{"formula": "W4S5Te3", "sg": "Pm", "case": "at 1 GPa", "xc": "HSE06@PBE", "theoretical E_gap [eV]": 0.77}
{"formula": "gallium monophosphide", "sg": "F-43m, No. 216", "case": "at the lattice parameters of InP", "xc": "HSE06", "theoretical E_gap [eV]": 0.49, "observed": "unstrained GaP (phase not stated): band gap 2.24 eV (indirect, approximate)"}
{"formula": "KMgBi", "sg": "P4/nmm, No. 129", "case": "shear strain of +0.75% between the [100] and [001] directions", "xc": "r2SCAN0", "theoretical E_gap [eV]": 1.87, "observed": "unstrained KMgBi (P4/nmm): band gap 0.02 eV (single crystal, 5.2 K, scanning tunnelling spectroscopy)"}
{"formula": "TiPtSe4", "sg": "P2/m", "case": "on the lattice of TiPtS4", "xc": "PBE+D3(BJ)", "theoretical E_gap [eV]": 0.00}